{"formula": "Ga2TiO5", "sg": "Cmcm", "xc": "r²SCAN", "total magnetic moment per atom [μB/atom]": 0.00}
{"formula": "HfSb", "sg": "#198", "xc": "r²SCAN", "total magnetic moment per atom [μB/atom]": 0.00}
{"formula": "ScMn2Al5", "sg": "#139", "xc": "r²SCAN", "total magnetic moment per atom [μB/atom]": 0.00}
{"formula": "BeSiSb2", "sg": "P-4m2", "xc": "r2SCAN+rVV10", "total magnetic moment per atom [μB/atom]": 0.00}
{"formula": "Zr2GeTe", "sg": "#194", "xc": "r²SCAN", "total magnetic moment per atom [μB/atom]": 0.00}
{"formula": "Tl2TeS4", "sg": "#12", "xc": "r2SCAN+rVV10", "total magnetic moment per atom [μB/atom]": 0.00}
{"formula": "Ca2Pd2Ge", "sg": "#43", "xc": "r²SCAN", "total magnetic moment per atom [μB/atom]": 0.00}
{"formula": "cubic CaSiO3 perovskite", "sg": "#221", "xc": "r²SCAN", "total magnetic moment per atom [μB/atom]": 0.00}
{"formula": "NaCrTe2", "sg": "#164", "experiment": "saturation moment per atom = 0.65 μB (single crystal, in a saturating field, 2 K, SQUID magnetometry)", "xc": "r²SCAN", "remark": "the magnetic order is undecided", "total magnetic moment per atom [μB/atom]": 0.00}
{"formula": "angelellite (Fe4O3(AsO4)2)", "sg": "P-1", "xc": "r2SCAN+U", "total magnetic moment per atom [μB/atom]": 0.00}
{"formula": "Sc5Sb2", "sg": "#63", "xc": "r2SCAN+rVV10", "remark": "the magnetic order is undecided", "total magnetic moment per atom [μB/atom]": 0.05}
{"formula": "AlTiN2", "sg": "R-3m", "xc": "r²SCAN", "total magnetic moment per atom [μB/atom]": 0.00}
{"formula": "NaUF6", "sg": "#225", "xc": "r2SCAN+rVV10", "remark": "the magnetic order is undecided", "total magnetic moment per atom [μB/atom]": 0.12}
{"formula": "Ga4AsSe3", "sg": "#139", "xc": "r2SCAN+rVV10", "total magnetic moment per atom [μB/atom]": 0.00}
{"formula": "RbScBr3", "sg": "P63/mmc", "xc": "r2SCAN+rVV10", "total magnetic moment per atom [μB/atom]": 0.00}
{"formula": "TiCr3Ge2C2", "sg": "#156", "xc": "r²SCAN", "remark": "the magnetic order is undecided", "total magnetic moment per atom [μB/atom]": 0.23}
{"formula": "Ba8LaZr6TaO24", "sg": "#221", "xc": "r2SCAN0", "total magnetic moment per atom [μB/atom]": 0.00}
{"formula": "HfMn4P2", "sg": "#136", "xc": "r²SCAN", "total magnetic moment per atom [μB/atom]": 0.00}
{"formula": "AuInSe2", "sg": "#43", "xc": "r2SCAN+rVV10", "total magnetic moment per atom [μB/atom]": 0.00}
{"formula": "Ca4Bi6O13", "sg": "#38", "xc": "HSE06", "total magnetic moment per atom [μB/atom]": 0.00}
{"formula": "Ag8BiGa7Te8S8", "sg": "#1", "xc": "HSEsol", "total magnetic moment per atom [μB/atom]": 0.00}
{"formula": "Gd3(BO3)2(OH)3", "sg": "#9", "xc": "r²SCAN", "remark": "the magnetic order is undecided", "total magnetic moment per atom [μB/atom]": 0.41}
{"formula": "TbFeAl", "sg": "Amm2", "experiment": "TbFeAl (MgZn2 type, P63/mmc): saturation moment per atom = 2.15 μB", "xc": "r²SCAN", "remark": "4f moments left out", "total magnetic moment per atom [μB/atom]": 0.25}
{"formula": "Sr3Sb4", "sg": "#43", "xc": "r2SCAN+rVV10", "total magnetic moment per atom [μB/atom]": 0.00}